{"compound": "W2MoB4", "space_group": "Immm", "method": "the learned potential PET-MAD, at its own relaxed structure and not DFT's", "equilibrium volume predicted by a machine-learned interatomic potential [A^3/atom]": 9.66, "formation energy ΔE_f with structures relaxed and evaluated by a machine-learned interatomic potential [eV per atom]": -0.351, "ML-potential decomposition energy (negative if stable, all structures relaxed with the same potential) [meV/atom]": 103}
{"compound": "cubic AuInMg", "space_group": "#216", "method": "the learned potential PET-MAD, at its own relaxed structure and not DFT's", "equilibrium volume predicted by a machine-learned interatomic potential [A^3/atom]": 22.44, "formation energy ΔE_f with structures relaxed and evaluated by a machine-learned interatomic potential [eV per atom]": -0.425, "ML-potential decomposition energy (negative if stable, all structures relaxed with the same potential) [meV/atom]": 3}
{"compound": "rhombohedral In4Te3", "space_group": "#166", "method": "the learned potential PET-MAD, at its own relaxed structure and not DFT's", "equilibrium volume predicted by a machine-learned interatomic potential [A^3/atom]": 36.26, "formation energy ΔE_f with structures relaxed and evaluated by a machine-learned interatomic potential [eV per atom]": -0.344, "ML-potential decomposition energy (negative if stable, all structures relaxed with the same potential) [meV/atom]": 78, "observed": "In4Te3 (Pnnm): volume 31.62 Å³/atom (diffraction), formation enthalpy -235.5 kJ/mol (powder, 298.15 K, bomb calorimetry of the reaction with Te to InTe)"}
{"compound": "La3Ge2Br3", "space_group": "C2/m", "method": "the learned potential PET-MAD, at its own relaxed structure and not DFT's", "equilibrium volume predicted by a machine-learned interatomic potential [A^3/atom]": 30.24, "formation energy ΔE_f with structures relaxed and evaluated by a machine-learned interatomic potential [eV per atom]": -1.648, "ML-potential decomposition energy (negative if stable, all structures relaxed with the same potential) [meV/atom]": 25}
{"compound": "SrAg2P4", "space_group": "I4/mmm", "method": "the learned potential PET-MAD, at its own relaxed structure and not DFT's", "equilibrium volume predicted by a machine-learned interatomic potential [A^3/atom]": 22.04, "formation energy ΔE_f with structures relaxed and evaluated by a machine-learned interatomic potential [eV per atom]": -0.322, "ML-potential decomposition energy (negative if stable, all structures relaxed with the same potential) [meV/atom]": 139}
{"compound": "rhombohedral LiTh5Y2", "space_group": "#166", "method": "the learned potential PET-MAD, at its own relaxed structure and not DFT's", "equilibrium volume predicted by a machine-learned interatomic potential [A^3/atom]": 30.45, "formation energy ΔE_f with structures relaxed and evaluated by a machine-learned interatomic potential [eV per atom]": 0.046, "ML-potential decomposition energy (negative if stable, all structures relaxed with the same potential) [meV/atom]": 51}
{"compound": "CsNi3InS2", "space_group": "R-3m", "method": "the learned potential PET-OMATPES, at its own relaxed structure and not DFT's", "equilibrium volume predicted by a machine-learned interatomic potential [A^3/atom]": 23.82, "formation energy ΔE_f with structures relaxed and evaluated by a machine-learned interatomic potential [eV per atom]": -0.582, "ML-potential decomposition energy (negative if stable, all structures relaxed with the same potential) [meV/atom]": 101}
{"compound": "tetragonal Li2P2Rh", "space_group": "#127", "method": "the learned potential PET-MAD, at its own relaxed structure and not DFT's", "equilibrium volume predicted by a machine-learned interatomic potential [A^3/atom]": 14.13, "formation energy ΔE_f with structures relaxed and evaluated by a machine-learned interatomic potential [eV per atom]": -0.842, "ML-potential decomposition energy (negative if stable, all structures relaxed with the same potential) [meV/atom]": -41}
{"compound": "SrAuSb", "space_group": "P-6m2", "method": "the learned potential PET-MAD, at its own relaxed structure and not DFT's", "equilibrium volume predicted by a machine-learned interatomic potential [A^3/atom]": 28.58, "formation energy ΔE_f with structures relaxed and evaluated by a machine-learned interatomic potential [eV per atom]": -0.978, "ML-potential decomposition energy (negative if stable, all structures relaxed with the same potential) [meV/atom]": 38, "observed": "SrAuSb (P63/mmc): volume 27.40 Å³/atom (diffraction)"}
{"compound": "Ca5Ga6As2", "space_group": "R-3m", "method": "the learned potential PET-MAD, at its own relaxed structure and not DFT's", "equilibrium volume predicted by a machine-learned interatomic potential [A^3/atom]": 22.72, "formation energy ΔE_f with structures relaxed and evaluated by a machine-learned interatomic potential [eV per atom]": -0.844, "ML-potential decomposition energy (negative if stable, all structures relaxed with the same potential) [meV/atom]": -7}
{"compound": "hexagonal Au4Cs", "space_group": "#194", "method": "the learned potential PET-MAD, at its own relaxed structure and not DFT's", "equilibrium volume predicted by a machine-learned interatomic potential [A^3/atom]": 35.07, "formation energy ΔE_f with structures relaxed and evaluated by a machine-learned interatomic potential [eV per atom]": -0.247, "ML-potential decomposition energy (negative if stable, all structures relaxed with the same potential) [meV/atom]": 6}
{"compound": "trigonal IrLiLu2Te2", "space_group": "#164", "method": "the learned potential PET-MAD, at its own relaxed structure and not DFT's", "equilibrium volume predicted by a machine-learned interatomic potential [A^3/atom]": 24.85, "formation energy ΔE_f with structures relaxed and evaluated by a machine-learned interatomic potential [eV per atom]": -1.052, "ML-potential decomposition energy (negative if stable, all structures relaxed with the same potential) [meV/atom]": 254}